Compound	Space group	System	Theory	Remark	Result	observed
Al8CdCaO14	C2, #5	+0.75% uniaxial strain along [010]	hybrid DFT (HSE06)	-	calculated band gap 5.2 eV	-
Zn3HgCd2Se6	P3m1, #156	-	DFT-PBEsol	-	volume 25 Å³ per atom	-
Ba2GeO4	I4/mmm	-	vdW-DF	-	calculated band gap 2.6 eV	-
FeRhCoSi	F-43m	+1% uniaxial strain along [001]	hybrid DFT (HSE06)	without LO-TO splitting	top optical phonon 287 cm⁻¹	-
BaAuIn	P-6m2	on the lattice of BaPdIn	DFT (LDA)	without LO-TO splitting	top optical phonon 179 cm⁻¹	-
FeNb2	P-3m1, #164	-	hybrid DFT (HSE06)	doubtful: a missing or small moment may come from starting with too little spin, or none	density of states within about 0.2 eV of the Fermi level 0.352 states/eV per atom	-
YGa2Ge2	I4/mmm	-	DFT (r2SCAN)	-	density 6.114 g/cm³; mean distance to the nearest neighbour 2.658 Å; lattice constant a 4.780 Å; lattice constant c 8.883 Å; mean distance from the Y site to its 18 nearest neighbours 3.405 Å	-
Cu2GaBTe3Se	P1	-	DFT-PBEsol	doubtful	static permittivity 14	-
wurtzite SiGe	P63mc	-	hybrid DFT (HSE06)	-	calculated smallest direct gap 1.069 eV	-
TlLiK2I4	P2/m, #10	-	DFT (r2SCAN)	-	mean distance from the Li site to its 6 nearest neighbours 3.238 Å	-
AgCsSe	P4/nmm, #129	-	DFT-PBEsol	-	volume 29 Å³ per atom	-
VInO4	I4_1/a, #88	on the lattice of ScVO4	PET-MAD-S 1.6 (machine-learned potential)	-	lowest optical phonon at the zone centre (negative if imaginary) 138.7 cm⁻¹	-
Ru2TaNbN4	P3m1	-	v2-sregTM	-	calculated band gap 0.0 eV	-
ordered In0.5Ga0.5S0.5Se0.5	Pm, #6	-	rVV10	-	energy of formation -0.6 eV per atom	-
ordered Cd0.5Hg0.5Se0.25S0.5Te0.25	Pm, #6	+2% uniaxial strain along [010], other dimensions held	DFT (r2SCAN)	-	mean distance to the nearest neighbour 2.627 Å; shortest distance from Te to its first shell of neighbours 2.803 Å; longest distance from Te to its first shell of neighbours 2.856 Å	-
SnNiAuPd	P3m1, #156	-	DFT-PBEsol	-	resistivity at 300 K 16 μΩ cm	-
ordered KCuSe0.25S0.75	Imm2, #44	-	PET-OMAD-S+D3(BJ) (machine-learned potential)	-	volume 20 Å³ per atom	-
chalcopyrite MgSiP2	I-42d	-	AM05	-	volume 21 Å³ per atom	volume = 20.65 Å³/atom (diffraction)
Pb5GeSe6	C2/m, #12	-	MACE-MPA-0 (machine-learned potential)	-	bulk modulus 45 GPa	-
ordered Sn0.3Ge0.7	R3m, #160	-	MS-PBEl	doubtful: it includes the strain energy of another functional's geometry	energy of formation 0.1 eV per atom	-
In4PN3	Cm, #8	-	DFT-PBEsol	without LO-TO splitting	top optical phonon 508 cm⁻¹	-
In2LiAsS2	I-4m2, #119	-	DFT (r2SCAN)	-	hole mass (harmonic mean over directions) 0.341 m_e	-
ordered Lu3Al0.5Ga0.5N	Fm-3m, #225	on the lattice of Sc6AlGaN2	PET-OMat-S (machine-learned potential)	-	lowest optical phonon at the zone centre (negative if imaginary) 40.88 cm⁻¹	-
VGeAs	I4mm, #107	-	TM	doubtful: the cell isn't fully relaxed	volume 14 Å³ per atom	-